formula  space group  system  experiment  theory  remark  result
Ni2Zn2Ga  P-3m1  -  -  r²SCAN  -  density 7.83 g/cm³; energy above competing phases 73 meV/atom; cohesive energy 3.25 eV/atom; states at Fermi level 0.53 per eV per atom
AlSiCN  No. 160  -  -  r²SCAN  -  shear modulus 159 GPa; Young's modulus 382 GPa
LiTi₄N₅ (lithium titanium nitride)  No. 87  -  -  PBEsol  -  bulk modulus 265 GPa
SrLaCeN3  P3m1  -  -  HSE06  -  calculated band gap 2.0 eV
PtZr₂Se₆ (platinum zirconium selenide)  No. 162  -  -  r2SCAN+rVV10  -  hole mass in the heaviest direction 4.36 mₑ; holes' distance to the next band at their edge 0.00 eV; holes' least distance to the next band, among the states near their edge 0.00 eV; distance from the holes' edge to the other spin's 0.00 eV
Hf₂CN  No. 166  -  -  r²SCAN  -  density 13.19 g/cm³; energy above competing phases 9 meV/atom; cohesive energy 7.84 eV/atom; states at Fermi level 0.22 per eV per atom
Ir₂Te₅ (iridium telluride)  No. 60  -  -  r2SCAN+rVV10  -  density 10.08 g/cm³; energy above competing phases 47 meV/atom; cohesive energy 4.22 eV/atom; states at Fermi level 0.32 per eV per atom
K2NaAl3Sn15  P1  temperature: 300  -  r2SCAN+rVV10  -  lattice thermal conductivity in its best direction at 300 K by the Boltzmann equation in r2SCAN 0.68 W/(m K); mean lattice thermal conductivity with one isotope of each element at 300 K by the Boltzmann equation in r2SCAN 0.58 W/(m K); share of the heat-carrying phonons' scattering that is by four-phonon collisions at 300 K by the Boltzmann equation in r2SCAN 30.4 %; free path beyond which half of the heat is carried at 300 K by the Boltzmann equation in r2SCAN 15.4 nm; lattice thermal conductivity along a at 300 K by the Boltzmann equation in r2SCAN 0.55 W/(m K); lattice thermal conductivity along b at 300 K by the Boltzmann equation in r2SCAN 0.61 W/(m K)
delafossite CuAlO₂  No. 166  -  -  r²SCAN  -  Fröhlich coupling α of the electrons 0.93; binding of the electrons' large polaron 78.0 meV; mass of the electrons' large polaron 0.883 mₑ; Fröhlich coupling α of the holes 2.07; binding of the holes' large polaron 180.9 meV; mass of the holes' large polaron 3.251 mₑ
HgWS₂ (mercury tungsten sulfide)  No. 164  -  -  r2SCAN+rVV10  -  volume 20 Å³/atom
SrPbNdCoTi₂O₉  No. 158  -  -  HSE06  4f levels left out  calculated band gap 3.4 eV
Rb₂V₂WTeO₁₂  No. 5  temperature: 300  -  Boltzmann equation in PET-MAD, on a structure that the potential relaxed and DFT didn't  -  mean lattice thermal conductivity at 300 K by the Boltzmann equation in a learned potential 1.54 W/(m K); lattice thermal conductivity in its best direction at 300 K by the Boltzmann equation in a learned potential 1.98 W/(m K); lattice thermal conductivity in its worst direction at 300 K by the Boltzmann equation in a learned potential 1.10 W/(m K); ratio of the best direction's lattice thermal conductivity to the worst's at 300 K by the Boltzmann equation in a learned potential 1.81; mean lattice thermal conductivity with one isotope of each element at 300 K by the Boltzmann equation in a learned potential 1.54 W/(m K); mean width of the phonons, as a share of their frequency, at 300 K by the Boltzmann equation in a learned potential 3.17 %
NaLaAl₄Si₄ (sodium lanthanum aluminum silicide)  No. 164  -  -  PBEsol  -  formation energy -0.2 eV/atom
SmReCo  Imma  -  -  r²SCAN  4f moments left out  largest atomic moment 1.64 μB; magnetisation 0.00 T; size of the spin polarisation at Fermi level 0.00 %; lead of parallel spins over the best other order -8 meV per magnetic atom
Cd₂Si₂As₃P  No. 5  -  -  r²SCAN  -  shear modulus 36 GPa; Young's modulus 94 GPa
La₅Ni₂Al₃ intermetallic  No. 63  -  -  isotropic Eliashberg theory in r2SCAN  -  superconducting temperature by isotropic Eliashberg theory 4.5 K
Sc2Sn3TeO12  Cmmm  -  -  HSE06  -  calculated band gap 3.6 eV
Cr₄Ti₅SiO₁₈  No. 2  -  -  r2SCAN+U  -  calculated band gap 2.2 eV
MgBeGeO₄  No. 62  -  -  HSE06  -  formation energy -2.4 eV/atom
LuYO₃ (lutetium yttrium oxide)  No. 185  (112̄0) slab  -  r²SCAN  -  surface energy 1.1 J/m2
PdBe₄B (palladium beryllium boride)  No. 160  -  -  r²SCAN  -  volume 8 Å³/atom
Sc4InSe6  Cmcm  -  -  r²SCAN  -  net magnetic moment 0.0 μB/atom
Ag₃Sn intermetallic  No. 225  -  Ag3Sn (Cu3Ti type (oP8), Pmmn): density = 9.93 g/cm³  PBEsol  -  density 10.01 g/cm³; energy above competing phases 40 meV/atom; states at Fermi level 0.22 per eV per atom
β-Na₂S₂  -  -  Na2S2 (R-3m): volume = 26.23 Å³/atom (diffraction)  r2SCAN+rVV10  -  volume 22 Å³/atom